Calculated properties

Calculations on θ-Al2O3 with DFT-r2SCAN yield a cell volume per atom of 9.4 Å³/atom. As measured, it has a volume of 9.37 Å³/atom (diffraction).
With DFT-PBEsol, we obtain for ZrPd2O6 (space group P-31m) (-0.5% uniaxial strain along [1-100]) a cell volume per atom of 11.2 Å³/atom.
Calculations on WTe2 (space group R3m, No. 160) (ε_biax = +3% in the (0001) plane) with DFT (LDA) yield a cell volume per atom of 25.0 Å³/atom.
With r2SCAN+D3(BJ), we obtain for HfZrSnSe6 (space group R3, No. 146) a cell volume per atom of 26.0 Å³/atom.
Calculations on TiTaNbIr (space group F-43m, No. 216) (ε_biax = -1% in the (001) plane) with WC yield a cell volume per atom of 15.8 Å³/atom.
With DFT-PBEsol, we obtain for Mg2Cd2Zn2Te5Se (space group Pm) a cell volume per atom of 30.6 Å³/atom.
With DFT-PBEsol, we obtain for K2CuCl (space group Cmcm, No. 63) a cell volume per atom of 31.5 Å³/atom.
With DFT-PBEsol, we obtain for CdMg4S4Se (space group I-4m2, No. 119) a cell volume per atom of 23.7 Å³/atom.
Calculations on Zn2Si (space group Fm-3m, No. 225) with DFT (LDA) yield a cell volume per atom of 15.9 Å³/atom.
With rSCAN, we obtain for GaTaO4 (space group Cmmm, No. 65) (+3% axial strain in the [100] direction) a cell volume per atom of 11.1 Å³/atom.
Calculations on CuSbSe (space group Pmn21, No. 31) with DFT-r2SCAN yield a cell volume per atom of 21.4 Å³/atom.
Calculations on TaNiSi (space group F-43m) (at 5 GPa) with DFT-HSE06 yield a cell volume per atom of 14.5 Å³/atom.
With MACE-MPA-0+D3(BJ) (machine-learned potential), we obtain for GaCuO2 (space group C2/m, No. 12) a cell volume per atom of 11.2 Å³/atom. In the lab, GaCuO2 (R-3m) shows a volume of 11.32 Å³/atom (diffraction).
With optB86b-vdW, we obtain for Al3BP3As (space group Pmm2, No. 25) (ε_biax = +1.5% in the (001) plane) a cell volume per atom of 19.1 Å³/atom.
With MACE-MPA-0 (machine-learned potential), we obtain for Au2InSn3 (space group P-4m2) a cell volume per atom of 25.8 Å³/atom.
Calculations on Hg5Se3Te2 (space group R3m, No. 160) with DFT-HSE06 yield a cell volume per atom of 31.8 Å³/atom.